Simulation summary

Compound; Symmetry; System; observed; Functional; Remark; Result
wurtzite indium antimonide; -; -0.5% (11-20) biaxial strain; unstrained InSb (zincblende, F-43m): highest zone-centre phonon 179.6 cm⁻¹ (300 K, polarized micro-Raman); PBE; without LO-TO splitting; ω_max(Γ) 167 cm^-1
CrOI; -; two-dimensional crystal; -; PBEsol; not the ground state; ionization potential (IP) 4.56 eV
Mo2SSe2Te; P3m1, no. 156; (0001) in-plane biaxial strain of +1.5%, no out-of-plane cell relaxation; -; PBE+D3(BJ); without LO-TO splitting; ω_max(Γ) 410 cm^-1
ZrSSe; P3m1, no. 156; -; -; PBE+D3(BJ); -; E_f -1.51 eV atom⁻¹